First-principles data

Calculations on trigonal Ga8N3As4Sb (space group P3m1, no. 156) with TM yield a density of states within about 0.4 eV of the Fermi energy of 0.116 states/eV per atom.
Calculations on rhombohedral Nb6Pd7 (space group R-3m, no. 166) with r2SCAN+rVV10 yield a density of states within about 0.4 eV of the Fermi energy of 1.018 states/eV per atom.
Calculations on trigonal TiSn2NbSe8 (space group P3m1, no. 156) (biaxial ε∥ = -1%, (0001) plane) with rVV10 yield a density of states within about 0.4 eV of the Fermi energy of 0.377 states/eV per atom, a strain energy of 1.827 meV atom⁻¹ and a mean in-plane stress (negative in compression) of -1.226 GPa.
With DFT-PBEsol, we obtain for tetragonal MnN (space group I4/mmm, no. 139) a density of states within about 0.4 eV of the Fermi energy of 0.543 states/eV per atom, a highest spin moment of any atom of 2.909 Bohr magnetons, a MAE per atom (> 0 for easy axis) of 0.048 meV atom⁻¹, a Ku of 0.910 MJ/m³ and an orbital magnetic moment of the most magnetic element of -0.004 Bohr magnetons. Experiment gives MnN (theta-MnN, tetragonally distorted NaCl type, I4/mmm) an ordered moment of 3.3 μB (for Mn, 300 K, neutron powder diffraction).
Calculations on tetragonal Sc8Ru2ZnCu (space group I4/mmm, no. 139) with DFT (r2SCAN) yield a density of states within about 0.4 eV of the Fermi energy of 0.926 states/eV per atom.
Calculations on hexagonal Nb2NiAl3 (space group P63/mmc, no. 194) with SCAN yield a density of states within about 0.4 eV of the Fermi energy of 0.452 states/eV per atom.
With hybrid DFT (HSE06), we obtain for tetragonal Ni9GeSb2 (space group P4/mmm, no. 123) (-3% [001] uniaxial strain) a density of states within about 0.4 eV of the Fermi energy of 0.415 states/eV per atom, a strain energy of 5.552 meV atom⁻¹ and a uniaxial stress (tension positive) of -4.497 GPa.
Calculations on hexagonal Sc2Co3Al (space group P63/mmc, no. 194) with WC yield a density of states within about 0.4 eV of the Fermi energy of 1.208 states/eV per atom.
Calculations on monoclinic IrCo2AgAl4 (space group C2/m, no. 12) (atomic ordering with R-3m symmetry) with DFT-PBEsol yield a density of states within about 0.4 eV of the Fermi energy of 0.546 states/eV per atom.
With HSE12s, we obtain for orthorhombic TiAg (space group Imma, no. 74) a density of states within about 0.4 eV of the Fermi energy of 0.587 states/eV per atom, a spin polarization near EF of 14.33 % and a highest spin moment of any atom of 1.698 Bohr magnetons.
Calculations on monoclinic TiSn2Pt2Se10 (space group C2/m, no. 12) with DFT (LDA) yield a density of states within about 0.4 eV of the Fermi energy of 0.234 states/eV per atom.
With DFT (r2SCAN), we obtain for Y4CoRh5Sn4 (space group Pm) (on the lattice of Sc4CoRh5Sn4) (remark: doubtful: the average over energy may be far from the value at the Fermi level itself, and can even change the other way) a density of states within about 0.4 eV of the Fermi energy of 0.511 states/eV per atom.
With AM05, we obtain for cubic IrRhZnAl (space group P-43m, no. 215) a density of states within about 0.4 eV of the Fermi energy of 0.323 states/eV per atom.
Calculations on monoclinic BaSrGa2 (space group P21/m, no. 11) with DFT (r2SCAN) yield a density of states within about 0.4 eV of the Fermi energy of 0.630 states/eV per atom.
With r2SCAN+D3(BJ), we obtain for VWS2Se2 (space group P-3m1) a density of states within about 0.4 eV of the Fermi energy of 0.184 states/eV per atom, a spin polarization near EF of -45.23 %, a shear modulus (VRH average) of 35.54 GPa, an E_Hill of 87.31 GPa, a C11 of 197.9 GPa and a C12 of 50.81 GPa.
Calculations on trigonal Ti6O (space group P-31c, no. 163) (biaxial ε∥ = -1%, (0001) plane) with DFT (r2SCAN) yield a density of states within about 0.4 eV of the Fermi energy of 0.730 states/eV per atom, a strain energy of 3.129 meV atom⁻¹ and a mean in-plane stress (negative in compression) of -3.119 GPa.
Calculations on trigonal Mg4Hg2STe5 (space group P3m1, no. 156) (P = 1 GPa) with DFT (r2SCAN) yield a density of states within about 0.4 eV of the Fermi energy of 0.247 states/eV per atom.
Calculations on PdNi (space group Cmcm) (no spin) with DFT (LDA) yield a density of states within about 0.4 eV of the Fermi energy of 2.286 states/eV per atom.
Calculations on MgHfZnCd (space group Amm2) with DFT-PBEsol yield a density of states within about 0.4 eV of the Fermi energy of 0.398 states/eV per atom and an energy per atom referenced to the Pmmm atomic arrangement of -14.81 meV atom⁻¹.
With DFT (r2SCAN), we obtain for cubic RbFeCl3 (space group Pm-3m, no. 221) (remark: doubtful: the average over energy may be far from the value at the Fermi level itself, and can even change the other way) a density of states within about 0.4 eV of the Fermi energy of 0.832 states/eV per atom.
With DFT-PBEsol, we obtain for monoclinic Sc4AgZn2Al (space group C2/m, no. 12) (atomic ordering with C2/m symmetry) a density of states within about 0.4 eV of the Fermi energy of 0.805 states/eV per atom and an energy per atom referenced to the R-3m atomic arrangement of 0.588 meV atom⁻¹.
With optB88-vdW, we obtain for trigonal W2Mo2CrN5 (space group P3m1, no. 156) (P = 15 GPa) a density of states within about 0.4 eV of the Fermi energy of 0.613 states/eV per atom.
With DFT (LDA), we obtain for orthorhombic Ta3CuAu2Zn6 (space group Cmmm, no. 65) a density of states within about 0.4 eV of the Fermi energy of 0.379 states/eV per atom.
Calculations on Y4AsSb2Se (space group Cmmm) with HISS yield a density of states within about 0.4 eV of the Fermi energy of 0.224 states/eV per atom.